First-principles data

Crystal & Space group & Case & Functional & Remark & Result & observed \\
\hline
C2 Nb1 Sc1 & R$\bar{3}$m, rhombohedral & neutral niobium monovacancy, 28 atoms per supercell, pure elements as reference & MACE-MPA-0 (machine-learned potential) & - & formation energy E$_f$ 7.38 eV & - \\
Al7GaTe3Se3S2 & Pm & - & PBE+D4 & doubtful: it includes the strain energy of another functional's geometry & enthalpy of formation -0.55 eV/atom & - \\
trirutile MgBi$_2$O$_6$(100) & - & 9.7 Å thin film & DFT (LDA) & - & ionization potential (IP) 8.04 eV & - \\
Ga1 In2 N6 Sc3 & C2, monoclinic & - & DFT-PBEsol & - & computed energy gap 1.79 eV & - \\
fluorite-type cobalt disilicide(111) & - & 15.5 Å thin film & vdW-DF & - & E$_{vac}$ − E$_F$ 5.05 eV & CoSi2 (Fm-3m): work function 4.62 eV (polycrystal) \\
Ga1 In1 O3(0001) & R$\bar{3}$, rhombohedral & 9.4 Å thin film & DFT-PBE & - & electron affinity (EA) 4.41 eV & - \\
ordered Mg$_{0.6}$Zn$_{0.4}$O(001) & Immm, orthorhombic & 22.5 Å thin film & MACE-MPA-0 (machine-learned potential) & - & surface energy σ 1.89 J/m^2 & - \\
SnGeO4 & Cmmm & (100) surface, 16.3 Å film & DFT-PBEsol & doubtful: it includes the strain energy of another functional's geometry & surface energy σ 1.17 J/m^2 & - \\
Co1 Ge1 Ni1 Si1 & Pmn2$_1$, orthorhombic & - & PET-OMat-S (machine-learned potential) & - & wavenumber of the lowest-lying optical phonon at the Brillouin zone centre (negative if imaginary) 124.5 cm-1 & - \\
nickel dibromide (NiBr$_2$) & R$\bar{3}$m, rhombohedral & two-dimensional (2D) nanosheet, layer count 1 & MACE-MPA-0+D3(BJ) (machine-learned potential) & - & cleavage energy 0.25 J/m^2 & - \\
ZnSnO3 & C2/m & N substituting for O (next to 2 Sn and 1 Zn), 16.7% N & rSCAN & - & total spin magnetic moment of the cell 1 μ_B; largest single-site spin moment (m$_{max}$) 0.583 μ_B & - \\
PtPdSi2 & Pmn21 & (010) surface, 11.1 Å film & DFT-PBE & - & density of states within about 0.2 eV of the Fermi energy 0.315 states/eV per atom & - \\
Ga1 Hg1 In1 Se4 & C2, monoclinic & - & PET-OMat-S (machine-learned potential) & - & volume 28.6 Å³/atom & - \\
C2 Si1 Ta1(11$\bar{2}$0) & R3m, rhombohedral & 4.8 Å thin film & rev-vdW-DF2 & - & E$_{vac}$ − E$_F$ 4.68 eV & - \\
post-perovskite calcium iridate & - & neutral calcium monovacancy, 30 atoms per supercell, pure elements as reference & DFT-PBEsol & - & formation energy E$_f$ 5.95 eV & - \\
Al6 As3 N2 P1 & P31m, trigonal & - & MACE-MPA-0 (machine-learned potential) & - & volume 17.6 Å³/atom & - \\
ordered Hf$_{0.2}$Ti$_{0.8}$N & R$\bar{3}$m, rhombohedral & tantalum replacing hafnium, substitution level 1/4 & DFT-r2SCAN & - & density of states within about 0.4 eV of the Fermi energy 0.405 states/eV per atom & - \\
O3-sodium ferrite(11$\bar{2}$0) & - & 7.6 Å thin film & DFT-r2SCAN & not the ground state & largest single-site spin moment (m$_{max}$) 3.927 μ_B & - \\
Ge1 Si1 Ti1 & F222, orthorhombic & - & DFT-PBE & - & density of states within about 0.4 eV of the Fermi energy 0.375 states/eV per atom & - \\
C2 K1 La1 O6 & Pmn2$_1$, orthorhombic & - & SevenNet-0 (machine-learned potential) & - & VRH shear modulus G 19.89 GPa; Hill-averaged Young's modulus 51.35 GPa & - \\
β-zirconium monosilicide(110) & Cmcm, orthorhombic & 7.0 Å thin film & PET-OMAD-S (machine-learned potential) & - & surface energy σ 2.38 J/m^2 & - \\
K2 La2 O12 Sn3 Zr1 & I4mm, tetragonal & - & DFT-PBE & - & effective mass of electrons 0.38 m₀ & - \\
Si2 Sn1 & I$\bar{4}$m2, tetragonal & - & PET-OMat-S (machine-learned potential) & - & enthalpy of formation 0.15 eV/atom & - \\
aluminium antimonide (AlSb) & - & (110) slab, 13.2 Å thin film & LAK & doubtful: it includes the strain energy of another functional's geometry & surface energy σ 0.68 J/m^2 & - \\
B1 In1 N1 Sb1 & P3m1, trigonal & beryllium replacing boron, substitution level 1/9 & DFT-PBEsol & - & density of states within about 0.4 eV of the Fermi energy 0.143 states/eV per atom & - \\
L12 Pd$_3$Sn & - & - & DFT-r2SCAN & - & a-axis lattice constant 4.008 Å & a = 3.97 Å (cubic (fcc)) \\
Hf1 O8 Si2 Sn1 & I$\bar{4}$m2, tetragonal & bismuth replacing tin, substitution level 1/4 & DFT-PBE & doubtful & total spin magnetic moment of the cell 0.103 μ_B; largest single-site spin moment (m$_{max}$) 0.015 μ_B & - \\
Na1 Sb1 Sn1 & P6$_3$mc, hexagonal & silicon replacing antimony, substitution level 1/8 & PET-OMat-S (machine-learned potential) & - & substitutional energy 0.96 eV & - \\
Ta2O5 & Cmmm & (010) surface, 13.0 Å film & HSE06@PBE & - & computed minimum direct band gap 3.803 eV & bulk Ta2O5 (Amm2): band gap 4.0 eV (powder, diffuse reflectance) \\
Ge1 La1 O5 Y1 & Pc, monoclinic & fluorine replacing oxygen (site 4 of 10), substitution level 1/20 & DFT-PBE & - & total spin magnetic moment of the cell 1 μ_B; largest single-site spin moment (m$_{max}$) 0.145 μ_B & - \\
In1 O8 Sc1 Ta2 & P2, monoclinic & - & DFT-r2SCAN & - & In–neighbour distance averaged over the 6 closest atoms 2.168 Å; Sc–neighbour distance averaged over the 6 closest atoms 2.133 Å & - \\
Mo1 Se1 Te1 & Pm, monoclinic & two-dimensional (2D) nanosheet, layer count 1 & optB88-vdW & doubtful & electron affinity (EA) 5.03 eV & - \\